DFT results

Within r2SCAN+D3(BJ), Cu substituting for Sc (site 2 of 3) in B-type Sc2O3 (space group C2/m) (1 in 12) is found to have a calculated largest energy gap near the Fermi level of 2.703 eV and a calculated E_LUMO − E_HOMO of 1.264 eV. As measured, undoped Sc2O3 (Ia-3) has a band gap of 6.0 eV (approximate). Within hybrid DFT (HSE06), a scandium substitutional on yttrium (ScY) (site 1 of 3) in monoclinic Y2O3 (substituted fraction x = 1/18) is found to have a calculated largest energy gap near the Fermi level of 5.625 eV and a calculated E_LUMO − E_HOMO of 5.625 eV. In experiments on undoped Y2O3 (cubic, Ia-3), the band gap is 5.6 eV. ZnCrPO5 (space group P-1, #2) was studied in hybrid DFT (HSE06), where its calculated largest energy gap near the Fermi level equals 4.181 eV, its calculated E_LUMO − E_HOMO equals 4.181 eV and its largest atomic spin magnetic moment equals 2.524 μB. Cs4In2SeCl9 (space group Cm, #8) (dopants far apart) was studied in SCAN0 (remark: doubtful), where its calculated largest energy gap near the Fermi level equals 2.639 eV. Within PBE0, a nitrogen substitutional on oxygen (NO) (site 2 of 3) in NaGeSbO5 (space group C2/c, #15) (substituted fraction x = 1/20) is found to have a calculated largest energy gap near the Fermi level of 3.808 eV, a calculated E_LUMO − E_HOMO of 3.808 eV, a total magnetization of the cell of 1 μB and a largest atomic spin magnetic moment of 0.685 μB. A neutral cesium antisite on the gold site (CsAu) in CsAuTe (cesium gold telluride) (space group Pmma, #51) (supercell size: 24 atoms) was studied in DD-RSH-CAM+SOC, where its calculated largest energy gap near the Fermi level equals 2.635 eV and its calculated E_LUMO − E_HOMO equals 2.635 eV. A neutral O vacancy (2-fold site) in PbHfO3 (space group Ima2) (30-atom cell) was studied in r2SCAN+rVV10, where its calculated largest energy gap near the Fermi level equals 2.155 eV and its calculated E_LUMO − E_HOMO equals 0.000 eV. Experimentally, undoped PbHfO3 (perovskite, Pbam) has a band gap of 3.4 eV (optical measurement). Within hybrid DFT (HSE06), a gold substitutional on copper (AuCu) in delafossite ScCuO2 (space group R-3m, #166) (doped with 6.25% gold) is found to have a calculated largest energy gap near the Fermi level of 3.565 eV and a calculated E_LUMO − E_HOMO of 3.565 eV. In the lab, undoped ScCuO2 (3-layer polytype, R-3m) shows an optical gap of 3.88 eV (powder, UV-vis absorption spectra). Within hybrid DFT (HSE06), a neutral gallium antisite on the indium site (GaIn) (site 1 of 3) in In3GaAl4P8 (indium gallium aluminum phosphide) (space group P3m1, #156) (supercell size: 48 atoms) is found to have a calculated largest energy gap near the Fermi level of 1.740 eV and a calculated E_LUMO − E_HOMO of 1.740 eV. Within revPBE0, In2B5N7 (space group Cm) is found to have a calculated largest energy gap near the Fermi level of 2.435 eV and a calculated E_LUMO − E_HOMO of 2.435 eV. Within DFT (PBEsol), a tungsten substitutional on molybdenum (WMo) in Hf2MoO6 (hafnium molybdenum oxide) (space group P-1, #2) (substituted fraction x = 1/4) (remark: doubtful: the moment doesn't fit the electron count, so bands are partly filled on this k-mesh) is found to have a calculated largest energy gap near the Fermi level of 1.638 eV and a calculated E_LUMO − E_HOMO of 0.000 eV. A neutral tellurium vacancy (VTe) (site 7 of 7) in Mg2CdHg4Te7 (magnesium cadmium mercury telluride) (space group Cm, #8) (supercell size: 42 atoms) was studied in hybrid DFT (HSE06), where its calculated largest energy gap near the Fermi level equals 0.637 eV and its calculated E_LUMO − E_HOMO equals 0.637 eV.